Q: What does HSE give for Ba₄Bi₂O [I4mm, #107]?
A: The calculated smallest direct gap is 1.131 eV.

Q: What does HSE give for Hg₂Mg₅S₇ [I4̄m2, #119]?
A: The calculated smallest direct gap is 2.047 eV, the hole mass (harmonic mean over directions) is 0.754 m_e, the shear modulus (Hill average) is 19.90 GPa, the Young's modulus (Hill average) is 53.69 GPa, the elastic constant C11 is 92.44 GPa and the elastic constant C12 is 34.70 GPa.

Q: What does mBEEF give for ZrO2 [Pca21] (+1.5% shear strain between [010] and [100])?
A: The calculated smallest direct gap is 4.599 eV.
In the lab, unstrained ZrO2 (monoclinic, P21/c) shows a smallest direct gap of 5.3 eV (electron energy loss spectroscopy).

Q: What does HSE give for HfTiSi2C4 [P3m1]?
A: The calculated smallest direct gap is 1.813 eV and the median energy of the optical transitions is 4.925 eV.

Q: What does WC give for AgBGeO₄ [I4̄, #82]?
A: The calculated smallest direct gap is 2.006 eV.

Q: What does AM05 give for SrPb₅Te₆ [C2/m, #12] (lattice parameters set to SrCa₅Te₆ values)?
A: The calculated smallest direct gap is 1.074 eV.

Q: What does M11 give for Sn₂Te₅ [C2/m, #12]?
A: The calculated smallest direct gap is 4.770 eV.

Q: What does GW (G0W0 from HSE06) give for CO₂ [Pbcn, #60] (P = 4.5 GPa)?
A: The calculated smallest direct gap is 10.87 eV.

Q: What does LDA give for InGa₄N₅ [Cm, #8]?
A: The calculated smallest direct gap is 1.165 eV.
When InGa4N5 (alloy, P63mc) is measured, the band gap is 2.66 eV (film, 45 nm, band-edge photoluminescence peak).

Task: estimate the HSE result for PbTi2GeO6 [Fm-3m] (at 8 GPa).
Answer: calculated smallest direct gap 2.947 eV

Q: What does HSE give for LiAcFeH6 [P3m1]?
A: The calculated smallest direct gap is 2.823 eV.

Task: estimate the HSE result for CsKPH₅ [Cm, #8].
Answer: calculated smallest direct gap 3.502 eV and hole mass (harmonic mean over directions) 1.905 m_e

Task: estimate the DD-RSH-CAM result for C₆H₁₈B₃Cl₆N₃Ge₃ [R3c, #161] (lattice parameters set to C₆H₁₈B₃Cl₆N₃Si₃ values).
Answer: calculated smallest direct gap 8.260 eV

Task: estimate the GGA-PBEsol result for GaAl₂PAs₂ [Imm2, #44].
Answer: calculated smallest direct gap 1.605 eV

Task: estimate the HSE06+D3(BJ) result for C4H4I2HgN2 [C2/c] (on the lattice of C4H4Br2HgN2).
Answer: calculated smallest direct gap 2.272 eV and hole mass (harmonic mean over directions) 0.424 m_e

Q: What does HSE give for Rb₂LiAsF₆ [Fm3̄m, #225]?
A: The calculated smallest direct gap is 6.261 eV.